DFT results

With r²SCAN, we obtain for Si2C3 (C2/m) (+2% uniaxial strain along [100]) a directionally averaged hole effective mass (harmonic mean) of 0.423 m_0, an E_strained − E_unstrained of 4.407 meV atom⁻¹ and a uniaxial tensile stress (negative in compression) of 6.906 GPa.

Calculations on Nb2Fe3Sn2 (R3m) with GGA-PBEsol yield a directionally averaged hole effective mass (harmonic mean) of 1.080 m_0.

With r²SCAN, we obtain for rhombohedral Ba2AuN (R-3m) (remark: doubtful) a directionally averaged hole effective mass (harmonic mean) of 0.545 m_0.

With GGA-PBEsol, we obtain for monoclinic Ca2AgBiS4 (P2/m) a directionally averaged hole effective mass (harmonic mean) of 0.499 m_0, a VRH shear modulus G of 29.31 GPa, a Hill Young's modulus E_H of 76.69 GPa, a ν_H of 0.308 and a v_L (polycrystal) of 4.634 km s⁻¹.

With mBJ, we obtain for Zn3V2O8 (C2/m) a directionally averaged hole effective mass (harmonic mean) of 2.574 m_0.

Calculations on orthorhombic CClN (Pmmn) (at 3 GPa) with PBEsol+D3(BJ) (remark: doubtful) yield a directionally averaged hole effective mass (harmonic mean) of 1.838 m_0.

Calculations on CF5NS2 (P-1) (-1% biaxial strain in the (100) plane) with r2SCAN+D3(BJ) (remark: doubtful) yield a directionally averaged hole effective mass (harmonic mean) of 4.574 m_0.

With GGA-PBEsol, we obtain for tetragonal Cu2CdTiTe4 (I-42m) a directionally averaged hole effective mass (harmonic mean) of 0.421 m_0.

Calculations on tetragonal Pb2AgCuS2F2 (P-4m2) with LAK yield a directionally averaged hole effective mass (harmonic mean) of 1.221 m_0.

Calculations on tetragonal Zn5In2Se8 (I-4m2) with GGA-PBEsol yield a directionally averaged hole effective mass (harmonic mean) of 0.273 m_0.

With r2SCAN+D3(BJ), we obtain for triclinic C16H8N2 (P-1) a directionally averaged hole effective mass (harmonic mean) of 2.962 m_0.

Calculations on C10H8BrN3O2 (P21/m) (+2% biaxial strain in the (001) plane) with HSE06+D3(BJ) (remark: doubtful: the result may have an error that comes from the set-up or the analysis) yield a directionally averaged hole effective mass (harmonic mean) of 4.493 m_0.

With DFT-LDA, we obtain for orthorhombic ordered In0.5Ga0.5S0.5Se0.5 (Pmn21) (under biaxial strain of -2% in the (001) plane) (remark: doubtful: it relaxed to a cell whose proportions differ from the given one's by over 8%) a directionally averaged hole effective mass (harmonic mean) of 0.297 m_0, an E_strained − E_unstrained of 4.296 meV atom⁻¹ and an average in-plane normal stress (+ tensile, − compressive) of -1.627 GPa.

Calculations on triclinic C16H12N2O8PtS4 (P-1) (at 6 GPa) with r2SCAN+rVV10 (remark: doubtful) yield a directionally averaged hole effective mass (harmonic mean) of 6.674 m_0.

Calculations on monoclinic C8H8N2O2 (C2/c) with PBEsol+D3(BJ) (remark: doubtful) yield a directionally averaged hole effective mass (harmonic mean) of 3.731 m_0.

Calculations on triclinic CsGeTaS5 (P-1) (at 3 GPa) with r²SCAN (remark: doubtful) yield a directionally averaged hole effective mass (harmonic mean) of 0.636 m_0.

With GLLB-SC, we obtain for NaSrHgBi (F-43m) (-4.5% biaxial strain in the (001) plane) (remark: doubtful) a directionally averaged hole effective mass (harmonic mean) of 0.182 m_0.

Calculations on K2CdSnI6 (R3) (-1% biaxial strain in the (0001) plane) with GLLB-SC yield a directionally averaged hole effective mass (harmonic mean) of 0.780 m_0.

Calculations on hexagonal Na3Ba3Sb2Bi (P-62m) with MVS yield a directionally averaged hole effective mass (harmonic mean) of 0.346 m_0.

Calculations on Cs2ScBr5 (P4/mmm) with GGA-PBEsol (remark: doubtful) yield a directionally averaged hole effective mass (harmonic mean) of 1.149 m_0.

With rVV10, we obtain for triclinic C11H8BrN3O (P-1) (at 3 GPa) a directionally averaged hole effective mass (harmonic mean) of 1.839 m_0.

With GGA-PBEsol, we obtain for corundum-type Mg4Ta2O9 (under biaxial strain of +1% in the (11-20) plane) (remark: doubtful) a directionally averaged hole effective mass (harmonic mean) of 1.247 m_0.

Calculations on Mn3WO6 (R-3) (-1.5% uniaxial strain along [11-20], other dimensions held) with rSCAN (remark: not the ground state; doubtful) yield a directionally averaged hole effective mass (harmonic mean) of 2.214 m_0.

Calculations on trigonal BaMoPO6 (P-31c) with r²SCAN yield a directionally averaged hole effective mass (harmonic mean) of 2.606 m_0 and a largest single-site spin moment (m_max) of 0.838 μB.

Calculations on monoclinic BaLiBiTe3 (P21/m) with r²SCAN yield a directionally averaged hole effective mass (harmonic mean) of 0.748 m_0.

Calculations on Al4Si2SeS (P1) with r²SCAN (remark: doubtful) yield a directionally averaged hole effective mass (harmonic mean) of 0.471 m_0.

With r2SCAN+D3(BJ), we obtain for orthorhombic ordered HfNBr0.5I0.5 (Pmm2) (remark: doubtful) a directionally averaged hole effective mass (harmonic mean) of 0.431 m_0.

Calculations on hexagonal WSe2 (P-6m2) with r2SCAN+rVV10 yield a directionally averaged hole effective mass (harmonic mean) of 0.921 m_0. In the lab, WSe2 (monolayer, P63/mmc) shows a hole mass of 0.45 m_e (monolayer, temperature dependence of Shubnikov-de Haas oscillation amplitude).

With r²SCAN, we obtain for C13H11Br2N2Sb (Cm) (+1.6% biaxial strain in the (001) plane, other dimensions held) (remark: doubtful) a directionally averaged hole effective mass (harmonic mean) of 6.299 m_0.

With r²SCAN, we obtain for m-ZrO2 (remark: doubtful) a directionally averaged hole effective mass (harmonic mean) of 2.644 m_0.

Calculations on triclinic C8H12S4 (P-1) (at 1.5 GPa) with rVV10 yield a directionally averaged hole effective mass (harmonic mean) of 2.195 m_0.

Calculations on rhombohedral SrAsH (R3m) (under biaxial strain of +0.75% in the (0001) plane) with GGA-PBEsol yield a directionally averaged hole effective mass (harmonic mean) of 0.228 m_0, a median photon energy of the optical transitions of 3.612 eV, an E_strained − E_unstrained of 0.507 meV atom⁻¹ and an average in-plane normal stress (+ tensile, − compressive) of 0.542 GPa.